Simulation summary

| compound | space group | system | theory | remark | result | experimental value |
|---|---|---|---|---|---|---|
| In₂SbBi | - | (11-20) slab, parent-cubic {110} orientation, with a thickness of about 7 Å | hybrid DFT (HSE06) | - | theoretical direct band gap 0.723 eV | - |
| trigonal ordered MoSe₁.₅Te₀.₅ | P3m1 | neutral point defect Fᵢ, 24-atom cell, μi = μi(pure element) | vdW-DF-C09 | doubtful: it includes the strain energy of another functional's geometry | formation energy E_f -0.27 eV | - |
| zinc-blende aluminum phosphide | F-43m | (110) face, 15.5 Å thick | r2SCAN0 | - | electron affinity χ 4.02 eV | - |
| tetragonal TiIrO₄ | I-4m2 | (100) face, 7.7 Å thick | vdW-DF2 | - | density of states within about 0.2 eV of the Fermi energy 0.387 states/eV per atom | - |
| trigonal Al₂Cu | P-3m1 | (10-10) face, 7.4 Å thick | DFT (PBEsol) | - | density of states within about 0.2 eV of the Fermi energy 0.326 states/eV per atom | - |
| orthorhombic PtPdSi₂ | Pmc2₁ | point defect Bi_Si (next to 4 Pd, 2 Pt and 2 Si), 1-in-16 replacement | rev-vdW-DF2 | - | density of states within about 0.4 eV of the Fermi energy 0.276 states/eV per atom | - |
| MoSSe | - | point defect Bi_Mo (next to 4 S and 2 Se) in a sheet, x_Bi = 8.33% | HSE06@PBE | - | electron affinity χ 4.81 eV | - |
| orthorhombic MnAl₂Te₄ | Fmm2 | - | DFT (PBEsol) | - | lattice parameter a 8.328 angstrom; lattice parameter b 8.337 angstrom; length of lattice vector c 12.23 angstrom | - |
| orthorhombic TaWO₄ | Cmmm | point defect N_O (next to 1 Ta and 2 W), x_N = 25% | DFT (PBEsol) | doubtful: the cell's symmetry or starting geometry may have kept it from a lower structure | density of states within about 0.4 eV of the Fermi energy 0.495 states/eV per atom | - |
| monoclinic silver carbonate | - | (001) face, 5.0 Å thick | PW91 | doubtful: it includes the strain energy of another functional's geometry | surface energy σ 0.43 J m⁻² | - |
| hexagonal ZrFe₆Ge₆ | P6/mmm | - | DFT (PBEsol) | - | ΔEf -0.35 eV/atom | - |
| C54 titanium digermanide | Fddd | (100) face, 6.3 Å thick | optB88-vdW | doubtful: it includes the strain energy of another functional's geometry | surface energy σ 1.57 J m⁻² | - |
| orthorhombic ordered Ge₀.₂₅Si₀.₇₅ | Pmc2₁ | - | PET-OMAD-S (machine-learned potential) | - | ΔEf 0.01 eV/atom | - |
| trigonal ordered Cd₀.₅Hg₀.₅Te | P3m1 | (11-20) face, 9.4 Å thick | DFT (PBE) | - | ionization potential (IP) 5.26 eV | - |
| cubic ordered AgBr₀.₇₅Cl₀.₂₅ | Pm-3m | - | DFT (r2SCAN) | - | theoretical largest gap near EF 1.222 eV; theoretical energy gap between occupied and unoccupied states 1.222 eV | - |
| rock-salt TlBr | Fm-3m | (110) surface, 9.3 Å film | HSE06@PBE | - | electron affinity χ 2.51 eV | - |
| rhombohedral Bi2Se3 | R-3m | sheet, 2 layers | PBE+D3(BJ) | - | cleaving energy 0.41 J m⁻² | - |
| hexagonal HfFePb | P-62m | - | SevenNet-0 (machine-learned potential) | - | B0 103 GPa | - |
| trigonal SnSi₂Ge₃ | P3m1 | (11-20) face, 4.0 Å layer with hydrogen surface passivation | DFT (LDA) | - | electron affinity χ 3.15 eV | - |
| zinc-blende germanium carbide | - | point defect P_C, 1-in-16 replacement | DFT (PBE) | doubtful | total spin moment per cell 0.110 Bohr magnetons; max. atomic spin moment ms 0.003 Bohr magnetons | - |
| NaCl-type tin arsenide | - | point defect Sb_As, x_Sb = 12.5% | DFT (PBEsol) | doubtful | density of states within about 0.4 eV of the Fermi energy 0.413 states/eV per atom | - |
| tetragonal VAl | P4/mmm | - | DFT (PBEsol) | - | density of states within about 0.4 eV of the Fermi energy 0.754 states/eV per atom | - |
| tetragonal LuOBiS₂ | P4/nmm | atomically thin sheet, N = 2 layers | HSE06@PBE | - | ionization potential (IP) 4.99 eV | - |
| alpha-magnesium antimonide | - | neutral point defect Liᵢ, 45-atom supercell, Mg-rich conditions | DFT (r2SCAN) | - | formation energy E_f 0.13 eV | - |
| triclinic ordered Al₀.₅Ga₀.₅B₅N₅As | P1 | - | PBE+D3(BJ) | doubtful: it relaxed to a cell whose proportions differ from the given one's by over 8% | ΔEf -0.85 eV/atom | - |
| Zr2NiZnAl2 | C2/m | (010) surface, 7.6 Å film | vdW-DF-C09 | - | density of states within about 0.2 eV of the Fermi energy 0.913 states/eV per atom | - |
| monoclinic TaNbW₂S₇O | Cm | - | DFT (r2SCAN) | - | density of states within about 0.4 eV of the Fermi energy 0.312 states/eV per atom | - |
| orthorhombic ordered CdSe₀.₅S₀.₂₅Te₀.₂₅ | Pmm2 | - | PET-OMat-S (machine-learned potential) | - | B0 43 GPa | - |
| monoclinic LiYO₂ | - | (010) face, 9.1 Å thick | HSE06@PBE | - | ionization potential (IP) 5.79 eV | - |
| monoclinic Y₂HfSiO₇ | Cm | - | HSE06@PBE | - | theoretical Eg 6.37 eV | - |
| rhombohedral ordered FeCo₂In₀.₅Al₀.₅ | R-3m | point defect Cr_Fe, x_Cr = 25% | DFT (PBEsol) | - | lattice parameter a 4.060 angstrom; length of lattice vector c 20.10 angstrom; mean dopant-site bond length (CN = 14) 2.661 angstrom; ΔV/V (per-atom volumes) 0.082 % | - |
| monoclinic germanium phosphide | C2/m | - | PBE0@PBE | - | theoretical Eg 1.27 eV | band gap 0.9 eV |